## LaIrGe (I41md), (110) surface
r²SCAN+rVV10 results
workfunction: 3.54 eV

## Ba3PtO (Cmcm), (110) surface
r²SCAN+rVV10 results
workfunction: 2.60 eV

## Nb (Im-3m), (211) surface
PBE results
workfunction: 3.82 eV
experiment: work function 4.45 eV ((211) face)

## CsSrGe2 (Pmmn), (001) surface
PBE results
workfunction: 1.31 eV

## W3B(010) surface (Cmcm)
r2SCAN results
workfunction: 4.63 eV

## MgDySi(210) surface (Pnma)
r2SCAN results
workfunction: 3.84 eV

## PtBaGe(210) surface (P213)
r²SCAN+rVV10 results
workfunction: 3.17 eV

## Os3Ce(221) surface (Pm-3m)
PBE results
workfunction: 3.93 eV

## Os2La2Br(0001) surface (P-6m2)
r2SCAN results
workfunction: 3.30 eV

## TiTc (Pm-3m), (211) surface
PBE results
workfunction: 3.95 eV

## Au2Pd9Mg10(110) surface (I4mm)
r2SCAN results
workfunction: 4.14 eV

## ThAcB2C2(011) surface (P2/m)
r2SCAN results
workfunction: 2.22 eV